When trigonal Ba1 O9 Sr2 Ti3 in P-3m1 (+2.25% biaxial strain in the (0001) plane) is calculated with SevenNet-l3i5 (machine-learned potential), the strain energy is 12.95 meV atom⁻¹ and the average of the two in-plane principal stresses (tension taken as positive) is 7.160 GPa.

When NaLuS2 in R-3m (+3% uniaxial strain along [1-100]) is calculated with r2SCAN, the mean ε_trans is -0.630 %.

When hexagonal tungsten monocarbide in P6_3mc is calculated with PBE, the enthalpy of formation is 0.46 eV/atom. As measured, WC (hexagonal, P-6m2) has a formation enthalpy of -0.197 eV/atom (298 K, error above 10%).

When rock-salt cadmium(II) telluride in Fm-3m (on the lattice of HgTe) is calculated with PBE, the nearest-neighbor distance averaged over all atoms is 3.070 Å and the average of the 6 shortest interatomic distances from the Cd site is 3.070 Å.

When tetragonal Co1 Mn1 Pt6 in P4/mmm (+6.75% shear strain between [001] and [100]) is calculated with PBEsol, the calculated E_gap is 0.00 eV.

We ran PET-OMat-S (machine-learned potential) on Hf5ZrCN5 in Cm (-1.6% uniaxial strain along [001]) and found that its strain energy is 3.274 meV atom⁻¹ and its σ_uniaxial (tensile > 0) is -5.540 GPa.

When monoclinic zirconium titanate in Cm (-1.2% biaxial strain in the (010) plane) is calculated with PET-MAD-S 1.6 (machine-learned potential), the average volume per atom is 13.2 Å^3/atom.

We ran PBEsol on cubic Ga1 La2 O6 Sc1 in Fm-3m (at 10 GPa) and found that its lattice parameter a is 7.759 Å, its crystallographic density Dx is 6.946 g/cm^3, its nearest-neighbor distance averaged over all atoms is 2.075 Å, its distance from lanthanum to the closest atom in its first coordination shell is 2.744 Å, its first-shell La bond distance (max.) is 2.744 Å and its volume strain εV is -4.765 %.

We ran PBE on MgZnTe2 in P4/mmm and found that its elastic modulus C13 is 31.89 GPa, its elastic modulus C33 is 80.26 GPa, its elastic modulus C44 is 18.21 GPa, its Poisson's ratio from the Hill-averaged bulk and shear moduli is 0.311, its longitudinal sound speed in the polycrystalline material is 3.701 km s⁻¹ and its polycrystalline shear wave velocity is 1.937 km s⁻¹.

We ran r2SCAN+rVV10 on hexagonal B2 In1 N3 in P6_3/mcm and found that its electron effective mass m* is 0.81 m_e.

When orthorhombic Hf3 O8 Si1 in Immm (-2.25% biaxial strain in the (100) plane) is calculated with GW (G0W0 from PBE), the calculated E_gap is 4.38 eV.

When tetragonal As1 Ga3 P2 in I-4m2 is calculated with PBE, the enthalpy of formation is -0.39 eV/atom.

We ran PBEsol on monoclinic C5 Ta3 W2 in C2/m (-4.5% biaxial strain in the (001) plane) and found that its first-shell Ta bond distance (max.) is 2.237 Å and its strain along the (001) plane normal is 3.600 %.

When orthorhombic Ba1 O6 Pb1 Ti2 in Amm2 is calculated with MACE-MPA-0 (machine-learned potential), the average volume per atom is 13.3 Å^3/atom.

When ZB gallium monoarsenide (-2.4% biaxial strain in the (001) plane) is calculated with GW (G0W0 from PBE), the calculated minimum direct band gap is 0.737 eV. In experiments on unstrained GaAs (F-43m), the band gap is 1.4 eV (300 K).

When rhombohedral Co1 Mg1 O2 in R-3m is calculated with PET-OMat-S (machine-learned potential) (remark: without LO-TO splitting), the highest phonon wavenumber at q = 0 (without LO–TO splitting) is 542 cm⁻¹.

When Sr2MnCoO6 in P4/mmm (-1.5% biaxial strain in the (110) plane, other dimensions held) is calculated with PET-OMat-S (machine-learned potential), the strain energy is 5.013 meV atom⁻¹ and the average of the two in-plane principal stresses (tension taken as positive) is -4.880 GPa.

When orthorhombic Li2 O2 Pd1 in Immm (+3% biaxial strain in the (100) plane, other dimensions held) is calculated with RPBE, the lowest q = 0 optical phonon frequency ν_opt (minus sign if imaginary) is 168.6 cm⁻¹.

We ran r2SCAN on ScMnCo in Imma (+3.38% shear strain between [010] and [001]) (remark: not the ground state) and found that its N(E) within ~0.2 eV of EF is 0.798 states/eV per atom, its spin polarisation of the electronic states near the Fermi level is -22.75 % and its largest on-site spin moment is 1.881 Bohr magnetons.

When Ge2N2O in Cmc21 is calculated with PBEsol, the lattice parameter a is 9.375 Å, the lattice parameter b is 5.795 Å, the lattice parameter c is 5.143 Å, the crystallographic density Dx is 4.500 g/cm^3, the distance from nitrogen to the closest atom in its first coordination shell is 1.838 Å and the first-shell N bond distance (max.) is 1.848 Å. Experimentally, Ge2N2O (Cmc21) has a = 9.312, b = 5.755, c = 5.105 Å (diffraction, on the paper's own axes).

We ran r2SCAN+rVV10 on tetragonal Ge3 S1 Te2 in I4/mmm (remark: doubtful: it includes the strain energy of another functional's geometry) and found that its enthalpy of formation is -0.02 eV/atom.

When monoclinic Cd1 O8 W2 Zn1 in P2 (-2% biaxial strain in the (001) plane) is calculated with PBEsol, the strain energy is 6.649 meV atom⁻¹ and the average of the two in-plane principal stresses (tension taken as positive) is -4.414 GPa.

When tetragonal nickel disilicide in I4/mmm is calculated with PBE, the enthalpy of formation is 0.02 eV/atom. In the lab, NiSi2 (Fm-3m) shows a formation enthalpy of -94.2 kJ/mol (298 K).

When rock-salt ZrN in Fm-3m is calculated with optB88-vdW, the N(E) within ~0.2 eV of EF is 0.345 states/eV per atom, the average band velocity magnitude at EF is 9.908 10⁵ m/s, the intraband plasma frequency ωp (isotropic average) is 8.657 eV and the orientation-averaged ρλ product is 6.720 10⁻¹⁶ Ω m². Measurements on ZrN (Fm-3m) find a plasma energy of 7.35 eV (film, 295 K, Drude-Lorentz fit to published optical spectra).